First-principles data

Calculations on SmThN2 [R-3m] with DFT (PBEsol) (remark: 4f moments left out) yield a magnetic moment of 0.0 μB/atom.

With HSE06 with independent particles, we obtain for calcite-type nitrate of soda (wavelength: 193) a HSE06 high-frequency dielectric constant in the independent-particle approximation of 2.33 and an Abbe number νd calculated with HSE06 bands of 39.0.

With r2SCAN meta-GGA, we obtain for L10 TiGa [#123] a calculated E_gap of 0.0 eV.

Calculations on La2PtO4 [#139] with r2SCAN+rVV10 yield a magnetic moment of 0.0 μB/atom.

Calculations on Ca3BiN (10-10) [#194] with HSE06, as a correction to r2SCAN+rVV10 (remark: about 1.6 eV less on a face of like energy) yield a HSE06 ionization potential of 3.66 eV and a HSE06 electron affinity of 2.41 eV.

With r2SCAN+rVV10, we obtain for Cs5Bi2Sb2 [#12] a density ρ of 5.26 g/cm^3, a formation energy with respect to competing phases of 2 meV/atom, a cohesive energy per atom of 2.20 eV per atom and a DOS at EF of 0.53 per eV per atom.

With r2SCAN meta-GGA, we obtain for double perovskite Ba2MnMoO6 a mean screening shift of the O 1s core level of 0.97 eV.

Calculations on Ag2InBS4 [#82] with r2SCAN meta-GGA yield a phononic thermal conductivity κph parallel to the crystallographic a axis at room temperature from the BTE at the r2SCAN level of 0.72 W/(m·K), a κ_lat,b (300 K, BTE, r2SCAN) of 0.72 W/(m·K), a lattice thermal conductivity along [001] at room temperature obtained by solving the BTE with r2SCAN force constants of 0.50 W/(m·K), a phonon mean-free-path at a normalised accumulated thermal conductivity of 0.5 at room temperature (Peierls–Boltzmann equation, r²SCAN) of 4.2 nm, a r2SCAN-BTE orientationally averaged lattice thermal conductivity at room temperature in the isotopically pure limit of 0.66 W/(m·K) and a four-phonon scattering fraction for heat-carrying modes at room temperature from the Boltzmann transport equation with r2SCAN of 28.6 %.

Calculations on BiCuTe2 [#62] with r2SCAN+rVV10 yield a largest principal value of the r2SCAN BTE lattice thermal conductivity tensor at room temperature of 1.80 W/(m·K).

With r2SCAN meta-GGA, we obtain for Ag3TaS4 [#215] a calculated E_gap of 2.0 eV.

Calculations on Ba3AlP3 [Cmce] with derived from AMSET without the carriers' screening of phonons (r2SCAN's bands fitted to HSE06's, with spin-orbit coupling), and from the phonons' Boltzmann equation (r2SCAN) yield an n-type zT_max at 600 K with κ_lat extrapolated from 300 K of 0.19.

With r2SCAN meta-GGA, we obtain for Pt3Si4 [#12] a density ρ of 10.35 g/cm^3, a formation energy with respect to competing phases of 53 meV/atom, a cohesive energy per atom of 5.64 eV per atom and a DOS at EF of 0.30 per eV per atom.

With r2SCAN meta-GGA, we obtain for SrGa3Ge (100) [#107] a work function Φ of 3.8 eV.

With r2SCAN meta-GGA, we obtain for Mn2Fe3Al4 (107) [#139] a work function Φ of 4.5 eV.

With Boltzmann equation in r2SCAN, we obtain for In3GaP4 [#215] a wave-like tunneling fraction of the lattice thermal conductivity at room temperature from the Boltzmann transport equation with r2SCAN of 0.34 %, a ratio of maximum to minimum directional lattice thermal conductivity at room temperature from the Boltzmann transport equation with the r2SCAN functional of 1.00, a lowest directional κL at room temperature (r2SCAN, phonon BTE) of 49.12 W/(m·K), a mode-averaged phonon linewidth normalized by frequency at room temperature with the r2SCAN meta-GGA of 0.3 % and an average κL (r2SCAN, 300 K) of 49.12 W/(m·K).

Calculations on yttrium vanadate [#141] (temperature: 300) with r2SCAN meta-GGA yield a largest principal value of the r2SCAN BTE lattice thermal conductivity tensor at room temperature of 11.30 W/(m·K), a r2SCAN-BTE orientationally averaged lattice thermal conductivity at room temperature in the isotopically pure limit of 9.14 W/(m·K), a four-phonon scattering fraction for heat-carrying modes at room temperature from the Boltzmann transport equation with r2SCAN of 8.8 %, a phonon mean-free-path at a normalised accumulated thermal conductivity of 0.5 at room temperature (Peierls–Boltzmann equation, r²SCAN) of 24.1 nm, a phononic thermal conductivity κph parallel to the crystallographic a axis at room temperature from the BTE at the r2SCAN level of 8.04 W/(m·K) and a κ_lat,b (300 K, BTE, r2SCAN) of 8.04 W/(m·K). As measured, it has a thermal conductivity of 8.9 W/(m K) (in the basal plane, 295 K, quasi-one-dimensional flash method).

Calculations on Cu3TaTe4 [P-43m] with HSEsol, of the electrons alone, at long wavelengths yield a birefringence δ of 0.000 and a refractive index of 2.791.

With r2SCAN+rVV10, we obtain for chalcopyrite copper indium selenide [#122] an E_f of -0.5 eV per atom. In the lab, CuInSe2 (I-42d) shows a formation enthalpy of -200 kJ/mol.

With optB86b-vdW, we obtain for AgSe [#12] a magnetic moment of 0.0 μB/atom.

Calculations on rubidium tellurite [#12] with PBE0 yield a magnetic moment of 0.0 μB/atom.

Calculations on Ca5Ta4O15 [#165] with r2SCAN, from the elastic constants yield a longitudinal sound velocity vl (polycrystalline average) of 6.45 km/s, a S-wave velocity VS of the polycrystalline aggregate of 3.61 km/s and an elastic Debye temperature of 515 K.

Calculations on monoclinic GaAlO3 (temperature: 300) with r2SCAN meta-GGA yield a largest principal value of the r2SCAN BTE lattice thermal conductivity tensor at room temperature of 36.11 W/(m·K), a r2SCAN-BTE orientationally averaged lattice thermal conductivity at room temperature in the isotopically pure limit of 26.75 W/(m·K), a four-phonon scattering fraction for heat-carrying modes at room temperature from the Boltzmann transport equation with r2SCAN of 2.9 %, a phonon mean-free-path at a normalised accumulated thermal conductivity of 0.5 at room temperature (Peierls–Boltzmann equation, r²SCAN) of 74.3 nm, a phononic thermal conductivity κph parallel to the crystallographic a axis at room temperature from the BTE at the r2SCAN level of 19.45 W/(m·K) and a κ_lat,b (300 K, BTE, r2SCAN) of 36.11 W/(m·K).

Calculations on ecandrewsite (zinc metatitanate) with r2SCANh, of the electrons alone, at long wavelengths yield a birefringence δ of 0.209 and a refractive index of 2.224.

With r2SCAN+U, we obtain for VO2(B) [C2/m] a calculated E_gap of 0.0 eV. When it is measured, the band gap is 0.6 eV (give or take 0.1, in a phase that strain holds, at an unstated temperature, by infrared spectroscopy and ellipsometry, on a twinned crystal).

With r2SCAN+rVV10, we obtain for Ta2Te3 (20-1) [#12] a work function Φ of 4.8 eV.

With HSE06, of the electrons alone, at long wavelengths, we obtain for LaBi7Ti6O24 [#1] a birefringence δ of 0.064 and a refractive index of 2.350.

With r2SCAN meta-GGA, we obtain for HfTi2Ge [#63] a highest magnetic moment on any atom of 0.62 μ_B, a saturation magnetic polarisation Js of 0.00 T, an absolute spin polarisation at the Fermi level of 0.00 % and an energy by which FM order is favored over the best competing order of -16 meV per magnetic atom.

With r2SCAN meta-GGA, we obtain for Cu2GeTeSe2 [#44] an elastic shear modulus of 29 GPa and a Young's modulus of 75 GPa.

Calculations on LiYSn [P-62m] with r2SCAN meta-GGA yield a magnetic moment of 0.0 μB/atom.

Calculations on CuMg2V2O8 [#14] with r2SCAN+U (remark: without LO-TO splitting) yield an ω_max(Γ) of 931 cm-1.

With Boltzmann equation in r2SCAN+U, we obtain for barium divanadate [#2] a relative contribution of phonon coherences to the lattice thermal conductivity at room temperature (BTE, r2SCAN+U) of 29.12 % and an average frequency-normalised phonon broadening at room temperature at the r2SCAN+U level of 3.5 %.

Calculations on scheelite-type lutetium orthoarsenate with HSE06 hybrid DFT yield a calculated Eg^dir of 5.87 eV and a calculated Eg (with SOC) of 5.85 eV.